compound, space group, system, functional, remark, result, expt.
Ga6AlAsSb6, "R3m, #160", pressure: 4 GPa, DFT (r2SCAN), -, lattice constant a 4.211 Å; lattice parameter c 72.19 Å; D_calc 5.620 g/cm3; ⟨dNN⟩ 2.560 Å; shortest bond length from As to its first coordination sphere 2.418 Å; largest As–ligand distance in the first coordination shell 2.526 Å, -
ordered Cd0.375Hg0.625O, "P1, #1", pressure: 8 GPa, r2SCAN+D3(BJ), -, lattice constant a 5.935 Å; unit-cell parameter b 5.963 Å; lattice parameter c 6.630 Å; D_calc 11.22 g/cm3; ⟨dNN⟩ 2.124 Å; shortest bond length from Cd to its first coordination sphere 2.256 Å, -
Rb2ZrI3Br3, R-3m, at 2 GPa, hybrid DFT (HSE06), -, lattice constant a 7.730 Å; lattice parameter c 37.44 Å; D_calc 4.538 g/cm3; ⟨dNN⟩ 2.934 Å; shortest bond length from Rb to its first coordination sphere 3.659 Å; largest Rb–ligand distance in the first coordination shell 4.680 Å, -
Ti2InN MAX phase, -, -, DFT (r2SCAN), -, lattice constant a 3.073 Å; lattice parameter c 14.04 Å; D_calc 6.496 g/cm3; ⟨dNN⟩ 2.318 Å; shortest bond length from In to its first coordination sphere 2.975 Å; largest In–ligand distance in the first coordination shell 3.073 Å, "a = 3.07, c = 13.97 Å (hexagonal), density = 6.54 g/cm³ (theoretical density from lattice parameters)"
C14H10N2, "P2_1/c, #14", -, r2SCAN+D3(BJ), -, lattice constant a 10.60 Å; unit-cell parameter b 5.497 Å; lattice parameter c 8.103 Å; D_calc 1.471 g/cm3; ⟨dNN⟩ 1.141 Å; conventional-cell β 99.43 °, "a = 10.756, b = 5.601, c = 8.329 Å (single crystal, 296 K, single-crystal X-ray diffraction, on the paper's own axes)"
shcherbinaite (V2O5), -, -, DFT (r2SCAN), -, lattice constant a 3.549 Å; unit-cell parameter b 11.59 Å; lattice parameter c 4.273 Å; D_calc 3.437 g/cm3; ⟨dNN⟩ 1.697 Å; shortest bond length from V to its first coordination sphere 1.590 Å, "a = 3.545, b = 11.498, c = 4.345 Å (diffraction, on the paper's own axes), density = 3.352 g/cm³ (295.75 K, pyknometry)"
Cu6Sn5, C2/c, -, DFT (PBEsol), -, lattice constant a 10.88 Å; unit-cell parameter b 7.258 Å; lattice parameter c 9.786 Å; D_calc 8.475 g/cm3; ⟨dNN⟩ 2.578 Å; conventional-cell β 98.84 °, "a = 11.022, b = 7.282, c = 9.827 Å (on the paper's own axes); Cu6Sn5 (NiAs type, P63/mmc): density = 8.28 g/cm³"
Ba5AuZn4, "P4/mmm, #123", -, DFT (r2SCAN), -, lattice constant a 4.032 Å; lattice parameter c 20.55 Å; D_calc 5.691 g/cm3; ⟨dNN⟩ 3.499 Å; shortest bond length from Au to its first coordination sphere 3.468 Å; largest Au–ligand distance in the first coordination shell 3.468 Å, -
Fe6AlSi, "R-3m, #166", -, DFT (r2SCAN), -, lattice constant a 4.040 Å; lattice parameter c 19.65 Å; D_calc 6.999 g/cm3; ⟨dNN⟩ 2.428 Å, -
PbCdSTe, "R3m, #160", pressure: 1.5 GPa, hybrid DFT (HSE06), -, lattice constant a 4.218 Å; lattice parameter c 41.14 Å; D_calc 7.535 g/cm3; ⟨dNN⟩ 2.924 Å; shortest bond length from Cd to its first coordination sphere 2.787 Å; largest Cd–ligand distance in the first coordination shell 3.016 Å, -
Hf2Mn3Ga, "R-3m, #166", pressure: 10 GPa, DFT (r2SCAN), -, lattice constant a 4.804 Å; lattice parameter c 12.27 Å; D_calc 12.01 g/cm3; ⟨dNN⟩ 2.551 Å; shortest bond length from Ga to its first coordination sphere 2.471 Å; largest Ga–ligand distance in the first coordination shell 2.471 Å, -
CaFeNiSi2, I-4m2, -3% biaxial strain in the (001) plane, DFT (r2SCAN), -, lattice constant a 3.768 Å; lattice parameter c 10.18 Å; D_calc 4.844 g/cm3; ⟨dNN⟩ 2.389 Å; shortest bond length from Si to its first coordination sphere 2.242 Å; largest Si–ligand distance in the first coordination shell 2.660 Å, -
Pt2Pd5, "C2/m, #12", +2% biaxial strain parallel to (001), DFT (r2SCAN), -, lattice constant a 8.940 Å; unit-cell parameter b 3.999 Å; lattice parameter c 6.002 Å; D_calc 14.37 g/cm3; ⟨dNN⟩ 2.731 Å; shortest bond length from Pd to its first coordination sphere 2.719 Å, -
Pb7S3Se3Te, "R3m, #160", -, DFT (r2SCAN), -, lattice constant a 4.343 Å; lattice parameter c 74.41 Å; D_calc 7.832 g/cm3; ⟨dNN⟩ 3.049 Å; shortest bond length from Te to its first coordination sphere 3.219 Å; largest Te–ligand distance in the first coordination shell 3.219 Å, -
TiMoS2Te2, "P-6m2, #187", +0.75% biaxial strain parallel to (0001), rev-vdW-DF2, -, lattice constant a 3.461 Å; lattice parameter c 12.63 Å; D_calc 5.867 g/cm3; ⟨dNN⟩ 2.599 Å; shortest bond length from Ti to its first coordination sphere 2.479 Å; largest Ti–ligand distance in the first coordination shell 2.479 Å, -
Rb2MnCl4, "I4/mmm, #139", -, DFT (PBEsol), -, lattice constant a 4.990 Å; lattice parameter c 15.99 Å; D_calc 3.067 g/cm3; ⟨dNN⟩ 2.707 Å, "a = 5.051 Å (K2NiF4 type, X-ray powder diffraction), density = 2.97 g/cm³ (K2NiF4 type, immersion)"
K2NiF4-type Sr2SnO4, "I4/mmm, #139", [110] axis strained uniaxially by -1%, hybrid DFT (HSE06), -, lattice constant a 4.045 Å; lattice parameter c 12.64 Å; D_calc 5.747 g/cm3; ⟨dNN⟩ 2.143 Å; shortest bond length from Sn to its first coordination sphere 2.023 Å; largest Sn–ligand distance in the first coordination shell 2.061 Å, "unstrained Sr2SnO4 (K2MgF4 type, I4/mmm): a = 4.037, c = 12.53 Å"
C14H10N4O4, "P-1, #2", [100] axis strained uniaxially by -2.4%, r2SCAN+D3(BJ), -, lattice constant a 3.540 Å; unit-cell parameter b 7.533 Å; lattice parameter c 12.38 Å; D_calc 1.549 g/cm3; ⟨dNN⟩ 1.139 Å; shortest bond length from C to its first coordination sphere 1.079 Å, "C14H10N4O4 (P-1): a = 3.684, b = 7.582, c = 12.451 Å (single crystal, 298 K, single-crystal X-ray diffraction, on the paper's own axes)"
B2 FeRh, Pm-3m, -, DFT (PBEsol), -, lattice constant a 2.965 Å; D_calc 10.12 g/cm3; ⟨dNN⟩ 2.568 Å, "a = 2.986 Å (CsCl type, furnace cooled from 1000 C)"
C10H4F2O2S, "Pnma, #62", -, HSE06+D3, -, lattice constant a 19.96 Å; unit-cell parameter b 11.48 Å; D_calc 1.735 g/cm3; ⟨dNN⟩ 1.258 Å, "a = 19.837 Å (single crystal, 120 K, single-crystal X-ray diffraction, on the paper's own axes)"
TiGeO4, "I-4, #82", -, hybrid DFT (HSE06), -, lattice constant a 5.623 Å; lattice parameter c 8.089 Å; D_calc 2.396 g/cm3; ⟨dNN⟩ 1.744 Å; shortest bond length from O to its first coordination sphere 1.734 Å; largest O–ligand distance in the first coordination shell 1.792 Å, -
Hf6VSb2, P-62m, -, DFT (r2SCAN), -, lattice constant a 7.669 Å; lattice parameter c 3.713 Å; D_calc 11.99 g/cm3; ⟨dNN⟩ 2.828 Å; shortest bond length from Hf to its first coordination sphere 2.626 Å; largest Hf–ligand distance in the first coordination shell 3.713 Å, -
HfZr3Ni2Ge2Si2, Cm, -4.5% biaxial strain in the (010) plane, DFT (r2SCAN), -, lattice constant a 9.388 Å; unit-cell parameter b 4.065 Å; lattice parameter c 9.165 Å; D_calc 8.297 g/cm3; ⟨dNN⟩ 2.454 Å; shortest bond length from Hf to its first coordination sphere 2.666 Å, -
spinel Ni2GeO4, -, -, DFT (r2SCAN), -, lattice constant a 8.222 Å; D_calc 6.071 g/cm3; ⟨dNN⟩ 1.860 Å, a = 8.218 Å (powder XRD)
RuCo6Ag3, "P3m1, #156", -, DFT (PBEsol), -, lattice constant a 2.630 Å; lattice parameter c 21.18 Å; D_calc 10.19 g/cm3; ⟨dNN⟩ 2.481 Å; shortest bond length from Co to its first coordination sphere 2.367 Å; largest Co–ligand distance in the first coordination shell 2.741 Å, -
C9H5F3MoO3, "P1, #1", -, r2SCAN+D3(BJ), doubtful: two programs disagree under rVV10, lattice constant a 6.358 Å, "a = 6.453, b = 6.544, c = 6.785 Å (single crystal, 123 K, single-crystal X-ray diffraction, on the paper's own axes)"
BSeS, "P-1, #2", -, r2SCAN+D3(BJ), -, lattice constant a 4.125 Å; unit-cell parameter b 5.692 Å; lattice parameter c 6.272 Å; D_calc 2.963 g/cm3; ⟨dNN⟩ 1.853 Å, -
SnPbSi4CGe5, "R3, #146", -, DFT (r2SCAN), -, lattice constant a 6.738 Å; lattice parameter c 19.60 Å; D_calc 5.260 g/cm3; ⟨dNN⟩ 2.262 Å; shortest bond length from Sn to its first coordination sphere 2.342 Å; largest Sn–ligand distance in the first coordination shell 2.576 Å, -
Ti7Bi, "I4/mmm, #139", -, DFT (r2SCAN), -, lattice constant a 4.077 Å; lattice parameter c 17.48 Å; D_calc 6.220 g/cm3; ⟨dNN⟩ 2.868 Å, -
C2H6Cl5SeTa, "Cmc2_1, #36", +1% biaxial strain parallel to (001), HSE06+D3, -, lattice constant a 8.250 Å; unit-cell parameter b 12.22 Å; lattice parameter c 10.85 Å; D_calc 2.837 g/cm3; ⟨dNN⟩ 1.633 Å; shortest bond length from Cl to its first coordination sphere 2.288 Å, -
In2Al2NAs3, "Pmm2, #25", [001] axis strained uniaxially by +2%, DFT (r2SCAN), -, lattice constant a 3.974 Å; unit-cell parameter b 7.859 Å; lattice parameter c 5.581 Å; D_calc 4.976 g/cm3; ⟨dNN⟩ 2.260 Å; shortest bond length from Al to its first coordination sphere 1.908 Å, -
Fe2Co4AlGa, "P4/nmm, #129", -, DFT (r2SCAN), -, lattice constant a 4.003 Å; lattice parameter c 11.34 Å; D_calc 8.119 g/cm3; ⟨dNN⟩ 2.451 Å, -